{"formula": "D03 triiron silicide", "expt.": "ordered moment = 1.2 μB (for Fe)", "xc": "r²SCAN", "near-Fermi-level density of states (DOS, window half-width ≈ 0.4 eV) [states/eV per atom]": 0.747, "spin polarization P close to the Fermi level [%]": -42.78, "maximum site-projected spin moment [Bohr magnetons]": 2.657}
{"formula": "Ru4Co", "case": "(0001) film, about 11 Å thick ({111} on the underlying cubic axes), with Cu for the outermost Ru", "xc": "PBEsol", "average distance from each atom to its closest neighbor [Å]": 2.554, "vertical distance between the top and bottom atoms [Å]": 8.245, "first-neighbor distance from a substitutional site to the film's host atoms [Å]": 2.613}
{"formula": "Mo5CuAl2", "sg": "P-4m2", "xc": "r²SCAN", "lattice parameter along the a axis [Å]": 4.876, "lattice parameter c [Å]": 5.022}
{"formula": "Au3Mn", "case": "film, in (0001) orientation,, thickness ≈ 9 Å, Pd substituted for the outermost Au", "xc": "PBEsol", "net magnetization [μ_B/atom]": 1.12}